Calculated properties

* CaCdO2 [P4/mmm]: vdW-DF2 modulus of rigidity (Hill average) 58.51 GPa, Hill Young's modulus E_H 148.3 GPa, C11 185.9 GPa, C12 63.38 GPa, C13 68.23 GPa
* Ni2Co7 [#71]: PET-OMat-S (machine-learned potential) modulus of rigidity (Hill average) 97.79 GPa, Hill Young's modulus E_H 246.2 GPa, polycrystalline Poisson's ratio ν (Hill average) 0.259, speed of sound (longitudinal, polycrystalline) 5.767 km s⁻¹, transverse acoustic velocity v_T in polycrystalline form 3.291 km s⁻¹, Debye characteristic temperature from elastic data 492.2 K
* MgSn2P2 [Cmc21]: PET-MAD-S 1.6 (machine-learned potential) modulus of rigidity (Hill average) 18.73 GPa, Hill Young's modulus E_H 46.86 GPa, polycrystalline Poisson's ratio ν (Hill average) 0.251, speed of sound (longitudinal, polycrystalline) 3.625 km s⁻¹, transverse acoustic velocity v_T in polycrystalline form 2.091 km s⁻¹, Debye characteristic temperature from elastic data 236.1 K
* CoReAs2 [#194]: MACE-MPA-0 (machine-learned potential) modulus of rigidity (Hill average) 43.26 GPa, Hill Young's modulus E_H 121.0 GPa, C11 205.9 GPa, C12 178.8 GPa, C13 184.8 GPa, C33 331.1 GPa
* SnSi8C [#160]: MACE-MPA-0 (machine-learned potential) modulus of rigidity (Hill average) 30.71 GPa, Hill Young's modulus E_H 81.76 GPa, C11 124.3 GPa, C12 54.36 GPa, C13 54.80 GPa, C33 151.6 GPa
* Ni5Te8 [C2/m]: PET-OMat-S (machine-learned potential) modulus of rigidity (Hill average) 30.16 GPa, Hill Young's modulus E_H 78.21 GPa, polycrystalline Poisson's ratio ν (Hill average) 0.297, speed of sound (longitudinal, polycrystalline) 3.656 km s⁻¹, transverse acoustic velocity v_T in polycrystalline form 1.966 km s⁻¹, Debye characteristic temperature from elastic data 235.0 K
* Al5N3As2 [C2]: MACE-MPA-0+D3(BJ) (machine-learned potential) modulus of rigidity (Hill average) 53.42 GPa, Hill Young's modulus E_H 142.6 GPa, polycrystalline Poisson's ratio ν (Hill average) 0.335, empirical-model Hv 8.066 GPa, speed of sound (longitudinal, polycrystalline) 7.522 km s⁻¹, transverse acoustic velocity v_T in polycrystalline form 3.751 km s⁻¹
* TaNi2P2 [#164]: SevenNet-l3i5 (machine-learned potential) modulus of rigidity (Hill average) 44.27 GPa, Hill Young's modulus E_H 122.7 GPa, C11 220.2 GPa, C12 153.4 GPa, C13 143.3 GPa, C33 296.0 GPa
* Pt2CoPdNi4Si4 [#38]: PET-OMat-S (machine-learned potential) modulus of rigidity (Hill average) 68.40 GPa, Hill Young's modulus E_H 184.2 GPa, polycrystalline Poisson's ratio ν (Hill average) 0.347, speed of sound (longitudinal, polycrystalline) 5.400 km s⁻¹, transverse acoustic velocity v_T in polycrystalline form 2.615 km s⁻¹, Debye characteristic temperature from elastic data 377.1 K
* CsRbCaH4 [#63]: GGA-PBEsol modulus of rigidity (Hill average) 12.30 GPa, Hill Young's modulus E_H 30.11 GPa, polycrystalline Poisson's ratio ν (Hill average) 0.224, speed of sound (longitudinal, polycrystalline) 3.453 km s⁻¹, transverse acoustic velocity v_T in polycrystalline form 2.059 km s⁻¹
* MoSeTe [#156]: r²SCAN+rVV10 modulus of rigidity (Hill average) 25.86 GPa, Hill Young's modulus E_H 64.54 GPa, C11 145.4 GPa, C12 5.21 GPa, C13 24.50 GPa, C33 40.18 GPa
* Al4B2As5Sb [#156], at the lattice parameters of Ga4B2As5Sb: r²SCAN modulus of rigidity (Hill average) 45.60 GPa, Hill Young's modulus E_H 115.5 GPa, C11 137.2 GPa, C12 50.44 GPa, C13 43.83 GPa, C33 197.6 GPa
* C5H5F3GaN [P21/c]: rVV10 modulus of rigidity (Hill average) 4.12 GPa, Hill Young's modulus E_H 11.31 GPa, polycrystalline Poisson's ratio ν (Hill average) 0.371
* SrCuSb [P4/nmm]: GGA-PBEsol (remark: doubtful: differences from other cells or methods may come from unequal k-meshes, smearings or other settings) modulus of rigidity (Hill average) 28.71 GPa, Hill Young's modulus E_H 72.54 GPa, C11 94.04 GPa, C12 26.73 GPa, C13 34.27 GPa, C33 81.33 GPa; vs lab value: SrCuSb (P63/mmc): shear modulus 35 GPa (polycrystal, 99% dense, 295 K, sing-around ultrasonics), Young's modulus 85 GPa (polycrystal, 99% dense, 295 K, sing-around ultrasonics)
* Al2STe2 [#44]: PET-OMat-S (machine-learned potential) modulus of rigidity (Hill average) 14.41 GPa, Hill Young's modulus E_H 34.68 GPa, polycrystalline Poisson's ratio ν (Hill average) 0.203, speed of sound (longitudinal, polycrystalline) 3.224 km s⁻¹, transverse acoustic velocity v_T in polycrystalline form 1.969 km s⁻¹, Debye characteristic temperature from elastic data 207.2 K
* Cd7ZnSeTe7 [#160]: Stillinger-Weber (force field) modulus of rigidity (Hill average) 20.94 GPa, Hill Young's modulus E_H 54.45 GPa, C11 77.17 GPa, C12 32.07 GPa, C13 28.46 GPa, C33 76.57 GPa
* Ca3ScAu4 [#123]: PET-MAD-S 1.6 (machine-learned potential) modulus of rigidity (Hill average) 25.78 GPa, Hill Young's modulus E_H 67.56 GPa, C11 90.88 GPa, C12 46.87 GPa, C13 42.08 GPa, C33 90.10 GPa
* TiAgZn2 [#225]: MACE-MPA-0 (machine-learned potential) modulus of rigidity (Hill average) 56.19 GPa, Hill Young's modulus E_H 141.8 GPa, C11 141.8 GPa, C12 77.86 GPa, C44 81.92 GPa, polycrystalline Poisson's ratio ν (Hill average) 0.262
* Ni5Cu2 [#71]: EAM (force field) modulus of rigidity (Hill average) 81.14 GPa, Hill Young's modulus E_H 209.3 GPa, polycrystalline Poisson's ratio ν (Hill average) 0.290, speed of sound (longitudinal, polycrystalline) 5.534 km s⁻¹, transverse acoustic velocity v_T in polycrystalline form 3.011 km s⁻¹, Debye characteristic temperature from elastic data 447.7 K
* LaLuCu2O4 [#164]: r²SCAN modulus of rigidity (Hill average) 29.59 GPa, Hill Young's modulus E_H 82.02 GPa, C11 169.5 GPa, C12 71.09 GPa, C13 92.82 GPa
* Ta3W3Mo2 [#71]: EAM (force field) modulus of rigidity (Hill average) 109.4 GPa, Hill Young's modulus E_H 286.5 GPa, polycrystalline Poisson's ratio ν (Hill average) 0.310, speed of sound (longitudinal, polycrystalline) 4.951 km s⁻¹, transverse acoustic velocity v_T in polycrystalline form 2.600 km s⁻¹, Debye characteristic temperature from elastic data 340.0 K
* Y4PSb3 [Cmmm]: MACE-MPA-0 (machine-learned potential) modulus of rigidity (Hill average) 40.18 GPa, Hill Young's modulus E_H 99.22 GPa, polycrystalline Poisson's ratio ν (Hill average) 0.235, speed of sound (longitudinal, polycrystalline) 4.572 km s⁻¹, transverse acoustic velocity v_T in polycrystalline form 2.692 km s⁻¹, Debye characteristic temperature from elastic data 292.0 K
* TaCu4Al5 [#123]: PET-OMat-S (machine-learned potential) (remark: doubtful: it relaxed to a cell whose proportions differ from the given one's by over 8%) modulus of rigidity (Hill average) 38.05 GPa, Hill Young's modulus E_H 103.5 GPa, C11 187.6 GPa, C12 89.72 GPa, C13 115.1 GPa, C33 122.9 GPa
* FeCoPdNi [P2/m]: EAM (force field) modulus of rigidity (Hill average) 51.92 GPa, Hill Young's modulus E_H 140.2 GPa, polycrystalline Poisson's ratio ν (Hill average) 0.350, speed of sound (longitudinal, polycrystalline) 4.874 km s⁻¹, transverse acoustic velocity v_T in polycrystalline form 2.340 km s⁻¹, Debye characteristic temperature from elastic data 339.7 K